{"formula": "Nb4B2SnS", "sg": "P-6m2", "xc": "PET-MAD-S 1.6 (machine-learned potential)", "lowest zone-center optical phonon frequency (negative if imaginary) [cm-1]": 91.06}
{"formula": "Co2LaPSi", "sg": "I4mm", "xc": "DFT (PBEsol)", "remark": "without LO-TO splitting", "maximum zone-center phonon frequency (no LO-TO splitting) [cm-1]": 377}
{"formula": "K2TiF5", "sg": "Immm", "case": "(100) surface, 9.9 Å film", "xc": "N12", "magnetization M [μ_B/atom]": 0.12}
{"formula": "CaSiZn", "sg": "P6_3/mmc", "case": "Cu substitutional on Zn, 1 in 8", "xc": "DFT (r2SCAN)", "ΔE_sub [eV]": 0.12}
{"formula": "(11-20)-oriented F6ReZn surface", "sg": "R-3", "case": "5.2 Å film", "xc": "vdW-DF-cx+U+SOC", "largest atomic spin magnetic moment [μB]": 2.301, "largest magnitude of the atomic orbital moment μL [μB]": 0.160}
{"formula": "RbIO2F2", "sg": "Pca21", "case": "neutral F vacancy (3-fold site), 24-atom cell", "xc": "TASK", "net spin magnetization integrated over the cell [μB]": 1, "largest atomic spin magnetic moment [μB]": 0.371}
{"formula": "CHf3N4Zr2", "sg": "C2/m", "case": "W substitutional on Zr, 1 in 6", "xc": "DFT (PBEsol)", "average DOS within approximately ±0.4 eV of the Fermi level [states/eV per atom]": 0.310}
{"formula": "CsCu3S2", "sg": "P-3m1", "case": "Se substitutional on S, 1 in 12", "xc": "PET-OMat-S (machine-learned potential)", "ΔE_sub [eV]": 0.29}
{"formula": "ScNbO4", "sg": "C2/c", "case": "(010) surface, 5.2 Å film", "observed": "ScNbO4 (P2/c): optical gap = 4.8 eV (from a fit with excitons, not a Tauc plot, at room temperature, by diffuse reflectance, on a powder)", "xc": "GAM", "remark": "doubtful: the cells may differ in a second way, such as a distortion that only some of them made, so their differences needn't come from the stated change", "calculated Eg^dir [eV]": 3.597}
{"formula": "Mg5Si3Sr2", "sg": "Cmm2", "case": "K substitutional on Sr (12-fold site), 1 in 6", "xc": "r2SCAN+SOC", "average DOS within approximately ±0.4 eV of the Fermi level [states/eV per atom]": 0.262}
{"formula": "Ba5F2N4Nb", "sg": "Amm2", "xc": "hybrid DFT (HSE06)", "average DOS within approximately ±0.4 eV of the Fermi level [states/eV per atom]": 0.160}
{"formula": "Ca3In4N4Zn", "sg": "I4mm", "xc": "GAM", "remark": "doubtful: the cell and its end members may not have kept one structure", "mixing energy relative to CaInN and ZnInN in the P4/nmm structure [meV/atom]": 25.08}
{"formula": "Ca2CdI6", "sg": "C2/m", "case": "2D form, 3 layers", "xc": "HSE06+D3", "ionisation energy [eV]": 7.27}
{"formula": "Heusler MnRu2Sn", "xc": "DFT (r2SCAN)", "remark": "not the ground state", "E_form [eV/atom]": -0.20}
{"formula": "Y6BiP2Te3", "sg": "P-1", "case": "Sc substituting for Y (next to 1 Bi, 2 P and 3 Te), 1 in 18", "xc": "hybrid DFT (HSE06)", "average DOS within approximately ±0.4 eV of the Fermi level [states/eV per atom]": 0.279}
{"formula": "Ba6RhPd2Au", "sg": "R3", "case": "Pt substituting for Rh, 1 in 4", "xc": "DFT (r2SCAN)", "average DOS within approximately ±0.4 eV of the Fermi level [states/eV per atom]": 0.593}
{"formula": "MoS2Se2Ti", "sg": "P3m1", "case": "neutral missing Ti atom, 24-atom cell", "xc": "rVV10", "remark": "doubtful: the cell, or its vacuum, may be too small for this result", "average DOS within approximately ±0.4 eV of the Fermi level [states/eV per atom]": 0.108}
{"formula": "AgAl4Co2Ni", "sg": "Cmmm", "xc": "PET-OMat-S (machine-learned potential)", "Voigt–Reuss–Hill shear modulus [GPa]": 65.67, "aggregate Young's modulus Y (VRH) [GPa]": 171.1, "Poisson's ratio νH in the Hill approximation": 0.302, "longitudinal acoustic velocity (polycrystalline average) [km s⁻¹]": 6.064, "aggregate shear-wave velocity VS [km s⁻¹]": 3.227, "ΘD (elastic) [K]": 457.6}
{"formula": "cubic CaF2", "case": "W substitutional on Ca, 1 in 8", "xc": "DFT (PBEsol)", "remark": "doubtful: two programs disagree under PBEsol", "largest atomic spin magnetic moment [μB]": 2.240}
{"formula": "Co4SnSb12", "sg": "Im-3", "xc": "vdW-DF3-opt2", "average DOS within approximately ±0.4 eV of the Fermi level [states/eV per atom]": 0.361}
{"formula": "Pb2SSe", "sg": "Pmn2_1", "xc": "DFT (r2SCAN)", "V/N [Å³/atom]": 28.2}
{"formula": "12H polytype of CdI2", "sg": "P-3m1", "observed": "CdI2 (CdI2 type, P-3m1): formation enthalpy = -48 kcal/mol (298 K)", "xc": "N12", "remark": "doubtful: it includes the strain energy of another functional's geometry", "E_form [eV/atom]": -0.54}
{"formula": "(11-20)-oriented MgPbSe2 surface", "sg": "R3m", "case": "12.0 Å film", "xc": "r2SCAN+rVV10", "E_surf [J/m2]": 0.53}
{"formula": "NbMo", "sg": "P4/nmm", "case": "(100) surface, 9.0 Å film", "xc": "DFT (PBEsol)", "E_surf [J/m2]": 2.78}
{"formula": "Nb10Si6C", "sg": "P-31m", "case": "neutral C interstitial, 34-atom cell, from the pure elements", "xc": "r2SCAN+SOC", "ΔEf [eV]": -0.43}
{"formula": "Ca2PtNiN", "sg": "P4/mmm", "case": "Sn substituting for Pt, 1 in 6", "xc": "hybrid DFT (HSE06)", "average DOS within approximately ±0.4 eV of the Fermi level [states/eV per atom]": 0.384}
{"formula": "GaIn3Se4", "sg": "Pm", "case": "2D form, 2 layers", "xc": "DFT-LDA", "calculated E_gap [eV]": 0.91}
{"formula": "AlTaY", "sg": "P4/nmm", "xc": "DFT (r2SCAN)", "cell parameter a [Å]": 4.098, "lattice parameter c [Å]": 8.093, "volumetric mass density [g/cm3]": 7.255, "mean NN distance [Å]": 2.878, "shortest interatomic distance [Å]": 2.812}
{"formula": "Pt3Ni4", "sg": "R-3m", "xc": "DFT (PBEsol)", "average DOS within approximately ±0.4 eV of the Fermi level [states/eV per atom]": 1.495, "spin polarisation of the electronic states near the Fermi level [%]": -46.27, "largest atomic spin magnetic moment [μB]": 0.705}
{"formula": "Se4SnTl2Zn", "sg": "I-42m", "xc": "DFT (r2SCAN)", "harmonic mean of the directional hole effective masses [m0]": 0.578}
{"formula": "(110)-oriented CaH4Pt surface", "sg": "Immm", "case": "12.0 Å film", "xc": "DFT-LDA", "ionisation energy [eV]": 5.61}
{"formula": "Ca2RhZn3", "case": "(10-10) film, about 9 Å thick (on the ordered crystal's own axes)", "xc": "hybrid DFT (HSE06)", "average DOS within approximately ±0.2 eV of the Fermi level [states/eV per atom]": 0.434}